At the PBE+D3(BJ) level, trigonal MoSeS (space group P3̄m1) ((0001) in-plane biaxial strain of +1.2%) shows a static dielectric constant of 14. According to PBEsol, tetragonal Sr₂GaTaO₆ (space group I4/m) (-3% strain along [001], no Poisson relaxation) has a static dielectric constant of 25. When unstrained Sr(Ga0.5Ta0.5)O3 (alloy, cubic) is measured, the static permittivity is 26.9. According to PBEsol, tetragonal ordered Ba₀.₅Sr₀.₅F₂ (space group P4/nmm) has a static dielectric constant of 8. At the r2SCAN+D3(BJ) level, 1T-SnSSe shows a static dielectric constant of 15. At the PBE level, cubic BSb (space group F4̄3m) shows a static dielectric constant of 12. According to PBE+D3(BJ), beta-H₂CdO₂ ((0001) in-plane biaxial strain of -1.6%) has a static dielectric constant of 8. According to PBEsol, monoclinic AgAsO₂ (space group C2) has a static dielectric constant of 9. According to r2SCAN, layered hexagonal AlN (space group P6₃/mmc) ((101̄0) in-plane biaxial strain of +0.75%) has a static dielectric constant of 27. In the lab, unstrained AlN (wurtzite, P63mc) shows a static permittivity of 8.8. According to PBEsol, rock-salt LiCl (space group Fm-3m) (-1% biaxial strain in the (110) plane) has a static dielectric constant of 11. As measured, unstrained LiCl (Fm-3m) has a static permittivity of 11.95 (tabulated). According to PBE, Hf3N4 (space group Fd-3m) (remark: doubtful) has a static dielectric constant of 53. In experiments on Hf3N4 (amorphous), the static permittivity is 30 (film, grown by atomic layer deposition). At the r2SCAN level, tetragonal ordered Hf₀.₇₅Zr₀.₂₅O₂ (space group P4̄2m) (remark: doubtful: two programs disagree under PBEsol) shows a static dielectric constant of 95. At the PBEsol level, ZnTe (space group F-43m) (remark: doubtful) shows a static dielectric constant of 11. In experiments on it, the static permittivity is 10.1 (300 K). According to LDA, MgO (-2.4% strain along [111], no Poisson relaxation) has a static dielectric constant of 9. Measurements on unstrained MgO (Fm-3m) find a static permittivity of 9.83 (300 K, capacitance at 1 kHz). At the PBE+D3(BJ) level, demicheleite-(Cl) (BiSCl) (space group Pnma) (+3% biaxial strain in the (001) plane, other dimensions held) shows a static dielectric constant of 50. At the PBE+D3(BJ) level, monoclinic AlCl₃ (space group C2/m) (+1% strain along [010], no Poisson relaxation) shows a static dielectric constant of 6. According to r2SCAN, monoclinic YGaAl₂N₄ (space group Pm) has a static dielectric constant of 10. At the PBE+D3(BJ) level, monoclinic ZrCl₄ (space group P2/c) shows a static dielectric constant of 6. According to PBE+D3(BJ), rhombohedral ordered AlTe₀.₅Se₀.₅ (space group R3m) (remark: doubtful) has a static dielectric constant of 9. At the PBEsol level, rhombohedral ordered In₀.₅Al₁.₅O₃ (space group R3) ((0001) in-plane biaxial strain of -1%) shows a static dielectric constant of 11. According to PBEsol, tetragonal YInF₆ (space group P4/mmm) has a static dielectric constant of 7. At the PBEsol level, tetragonal BAlN₂ (space group P4̄m2) shows a static dielectric constant of 10. According to PBEsol, tetragonal LaCuOSe (space group P4/nmm) (+2% [100] uniaxial strain) has a static dielectric constant of 21. According to PBEsol, tetragonal ordered Cd₀.₂Mg₀.₈O (space group I4̄m2) ((001) in-plane biaxial strain of -1.6%) has a static dielectric constant of 7. At the PBEsol level, monoclinic Ga₇BN₈ (space group Pm) shows a static dielectric constant of 11.